First-principles data

Within LDA, N2 Nb1 Ru1 in No. 141 (cell parameters taken from TiNbN$_2$) is found to have a density of states within about 0.2 eV of the Fermi energy of 0.612 states/eV per atom. ordered YIn$_{1.5}$Al$_{0.5}$N$_3$ in No. 8 (cell parameters taken from Y$_2$Sc$_3$AlN$_6$) was studied in WC (remark: doubtful), where its hole eff. mass (directional harmonic avg.) equals 0.261 m₀. Mo1 Se4 Sn1 in No. 156 was studied in MS2 (remark: doubtful: it includes the strain energy of another functional's geometry), where its enthalpy of formation equals -0.3 eV/atom. In2GaAs3 in Cc was studied in PBE, where its enthalpy of formation equals -0.3 eV/atom. stannite Cu2HgSiTe4 in I-42m (-1.2% biaxial strain in the (001) plane) was studied in PBEsol (remark: doubtful: the gap is so narrow that the bands may be crossed or inverted), where its calculated energy gap equals 0.1 eV. ordered Sn$_{0.25}$Ge$_{0.5}$Si$_{0.25}$O$_2$ in No. 5 was studied in PBE, where its hole eff. mass (directional harmonic avg.) equals 3.172 m₀. ordered W$_{0.5}$Mo$_{0.5}$N in No. 26 (-3% biaxial strain parallel to (100)) was studied in SevenNet-l3i5 (machine-learned potential), where its E(ε) − E(0) equals 32.80 meV/atom and its average in-plane stress (tensile positive) equals -16.28 GPa. CrVO$_4$ (chromium(III) vanadate) in No. 113 (+2.4% biaxial strain parallel to (100)) was studied in PBE, where its density of states within about 0.4 eV of the Fermi energy equals 0.382 states/eV per atom, its electron spin polarization in an energy window around E$_F$ equals 88.41 %, its largest local spin magnetic moment μ$_{spin}$ equals 2.352 Bohr magnetons, its E(ε) − E(0) equals 9.739 meV/atom and its average in-plane stress (tensile positive) equals 6.729 GPa. In experiments on unstrained CrVO4 (Cmcm), the ordered moment is 2.1 μB (for Cr, 4.2 K). perovskite lanthanum scandium oxide was studied in PBE, where its calculated energy gap equals 4.0 eV. Measurements on LaScO3 (Pnma) find a band gap of 6.0 eV (onset of optical conductivity). In1 O3 Sc1 in No. 194 (-0.75% biaxial strain parallel to (0001)) was studied in rev-vdW-DF2, where its calculated energy gap equals 2.5 eV. Within PBE, ordered Sc$_{0.5}$In$_{0.5}$N in No. 123 is found to have a compression modulus of 178 GPa. Co1 F11 Hf2 Li1 in No. 12 was studied in r2SCAN, where its largest local spin magnetic moment μ$_{spin}$ equals 2.790 Bohr magnetons. Within AM05, bcc elemental iron in No. 229 is found to have a density of states within about 0.2 eV of the Fermi energy of 0.939 states/eV per atom, a mean carrier speed at the Fermi energy of 4.130 10⁵ m/s, an electron spin polarization in an energy window around E$_F$ of 45.79 %, a VRH shear modulus G of 101.0 GPa, a VRH-averaged elastic modulus E of 263.9 GPa and an elastic stiffness constant C$_{11}$ of 324.7 GPa. Experiment gives it a shear modulus of 82 GPa (α, 293 K), a Young's modulus of 211.4 GPa (bcc) and a C11 of 242 GPa (α, single crystal, 293 K, ultrasonic). Within PBEsol, ordered CsGeCl$_{1.5}$Br$_{1.5}$ in No. 8 (at 0.5 GPa) is found to have a longest Br bond length in the first coordination shell of 2.700 Å and a relative volume variation of -2.861 %. Within HSE06@PBE, ordered In$_{0.6}$Al$_{0.4}$Sb in No. 5 (cell parameters taken from Ga$_3$Al$_2$Sb$_5$) is found to have a calculated energy gap of 1.5 eV. C2 Si1 Ta1 in No. 25 was studied in revPBE (remark: doubtful: it includes the strain energy of another functional's geometry), where its enthalpy of formation equals 0.5 eV/atom.